First-principles data

1. ordered Sc0.5Al0.5N in P3m1, external pressure of 3 GPa: LDA calculated band gap 3.1 eV
2. Sc5AlIn2N8 in P2: mBJ calculated band gap 2.3 eV
3. C15 MgZn2: SevenNet-l3i5 (machine-learned potential) volume 17 Å³/atom; vs measured: MgZn2 (P63/mmc): volume = 16.23 Å³/atom (diffraction)
4. MgH4ZnO4 in P2/m, -1.2% biaxial strain in the (100) plane: HSE06@PBE calculated band gap 5.2 eV